Simulation summary

Calculations on GaLaCaGeN4 (space group I-4, #82) (no spin) with r²SCAN yield an enthalpy of formation of -0.88 eV atom⁻¹.
With our DFT code (LDA), we obtain for Zr on nitride planes Al·Al·Al·Al·Al·Al·Al·Al·Al·Al·Ga on GaN at +0.5% strain, In in channel plane 4 (remark: planes in order from the GaN) a ns of 43.4 10¹²/cm², a mean barrier height ⟨ΦB⟩ of 1.41 eV, a lowest buckling distance among the nitride planes of 0.53 Å, a two-dimensional electron gas (2DEG) depth of 7.13 Å and a subband spacing of 0.959 eV.
With r2SCAN+rVV10, we obtain for BiAu (space group R-3m, #166) a net magnetization of 0.00 μB per atom.
With GGA-PBE, we obtain for the HO-Si-NH-Si(O)-Cl dimer configuration a sum of the strain and steric energies of 0.53 eV per dimer.
Calculations on the (110) facet of OsTi2 (space group I4/mmm, #139) with GGA-PBE yield a work function Φ of 4.30 eV.
Calculations on Zn-doped GaAs (10^20.56 cm⁻³) grown at 1000 °C with an anion share of 0.6 with VASP (PBEsol) yield a log10 of the p-type carrier density in 1/cm³ of 20.56, a compensating charge density (log10 of the value in cm⁻³) of 16.91, a log10 of the solid solubility limit in atoms/cm³ of 20.89 and a dopant supersaturation of -0.242 eV.
Calculations on SnNbZr (space group I4/mmm, #139) with r²SCAN yield a V/N of 21.2 Å3/atom.
Calculations on defect chalcopyrite HgAl2Se4 (space group I-4) with HSE06+D3 yield a net magnetization of 0.00 μB per atom.
With r²SCAN, we obtain for NaPdH (space group I4/mmm) a density of 4.95 g cm⁻³, an energy above the lowest-energy combination of other phases of 40 meV atom⁻¹, a cohesive energy per atom of 2.73 eV atom⁻¹ and an electronic density of states at the Fermi level N(EF) of 0.09 per eV per atom.
With our DFT code (PBEsol), we obtain for Si: the Si(001) surface with 1 Cl, 1 F and 2 H added, structure 48c0c8 an energy relative to the initial configuration of 0.03 eV.
Calculations on MgAl2O4 (space group R-3m) with r²SCAN yield an enthalpy of formation of -3.09 eV atom⁻¹. Experimentally, MgAl2O4 (spinel, Fd-3m) has a formation enthalpy of -2300.3 kJ/mol (298 K).
With DD-r2SCANH with spin-orbit coupling, we obtain for PbOF (space group C2/c, #15) a theoretical bandgap energy of 2.27 eV.
With our DFT code (r2SCAN), we obtain for a sample of MoS2 with 10^18.5 Ta and 10^16.6 O dopant atoms per cubic centimeter that was grown at 600 °C (anion share 1, hydrogen pressure 10^−4 bar) before annealing at 600 °C (remark: hydrogen from H2 or its compound with the anion, whichever gives it the lower chemical potential; an upper limit) a compensating charge density (log10 of the value in cm⁻³) of 12.
With r²SCAN, we obtain for PdCuZn2 (space group P4/mmm) a density of 9.40 g cm⁻³, an energy above the lowest-energy combination of other phases of 15 meV atom⁻¹, a cohesive energy per atom of 3.07 eV atom⁻¹ and an electronic density of states at the Fermi level N(EF) of 0.34 per eV per atom.
With GGA-PBE, we obtain for AcO (space group Fm-3m, #225) a theoretical bandgap energy of 0.00 eV.
Calculations on InTl2KCl4 (space group Imm2, #44) with an optimally tuned hybrid (PBE-based) yield a tuned short-range exact-exchange admixture of 46.4 % and a ⟨r²⟩ − ⟨r⟩² of the Wannier function used for tuning of 2.47 Å².
Calculations on LiCl·H2O (space group P2/c) with r²SCAN yield a V/N of 11.1 Å3/atom. In the lab, LiH2ClO (Cmcm) shows a volume of 11.10 Å³/atom (diffraction).
Calculations on the (0001) facet of Cu2Ba (space group P6/mmm, #191) with GGA-PBE yield a work function Φ of 1.91 eV.
With r2SCAN+rVV10, we obtain for the (20-1) facet of Cd2Cs2O3 (space group C2/m, #12) a surface formation energy of 0.71 J/m².
With r2SCAN+rVV10, we obtain for PdSe (space group R-3m, #166) a density of 7.96 g cm⁻³, an energy above the lowest-energy combination of other phases of 140 meV atom⁻¹, a cohesive energy per atom of 3.81 eV atom⁻¹ and an electronic density of states at the Fermi level N(EF) of 0.54 per eV per atom. Experiment gives PdSe (P42/m) a density of 7.8 g/cm³.
With r²SCAN, we obtain for the (11-2) facet of ThAcB2C2 (space group C2/m, #12) a work function Φ of 2.41 eV.
Calculations on rock-salt BaS (space group Fm-3m) (gap: HSE06, wavelength: 589, thickness: 500) with r²SCAN yield a theoretical Kane parameter Ep for the transition across the lowest direct bandgap of 2.25 eV.
With r²SCAN, we obtain for RhYSi3 (space group I4mm, #107) a density of 5.44 g cm⁻³, an energy above the lowest-energy combination of other phases of 14 meV atom⁻¹, a cohesive energy per atom of 5.51 eV atom⁻¹ and an electronic density of states at the Fermi level N(EF) of 0.29 per eV per atom.
With VASP (PBEsol), we obtain for Cd-doped GaSe (10^17.5 cm⁻³) grown at 600 °C with an anion share of 1 a log10 of the p-type carrier density in 1/cm³ of 17.40, an acceptor transition level relative to the VBM of 0.0635 eV and a dopant supersaturation of 0.0348 eV.
With r²SCAN, we obtain for PdZnP (space group Pnma) an enthalpy of formation of -0.28 eV atom⁻¹.
Calculations on the H interstitial (H_i) in Sn5BeRh6B (space group P-62m, #189) with r²SCAN yield an E_bind (single H interstitial) of -0.53 eV, a volume change on inserting one H atom of 6.0 Å3 and a change in the cell's net magnetic moment due to a single hydrogen interstitial of 0.00 μB.
Calculations on Ag with 0.12% Bi, 80 nm grains and Σ5(100) twist boundaries with GGA-PBE yield an energy of segregation of -0.271 eV.
With our DFT code (r2SCAN), we obtain for Na-doped SnS (10^18.6 cm⁻³) grown at 600 °C with an anion share of 0.9 (remark: in holes, at the solubility limit) a log₁₀ of the upper limit on doping in cm⁻³ of 20.63.
With evGW0, we obtain for Li3OI (space group Pm-3m) a theoretical bandgap energy of 6.41 eV.
With HSE, we obtain for Rb2CF6 (space group P-421m, #113) a theoretical bandgap energy of 7.02 eV.
Calculations on CuTa2PS2 (space group P63mc) with r²SCAN yield a net magnetization of 0.00 μB per atom.
With r2SCAN, averaged at 300 K, we obtain for Na2ZrBr6 (space group R-3) an average hole effective mass of 1.23 m0.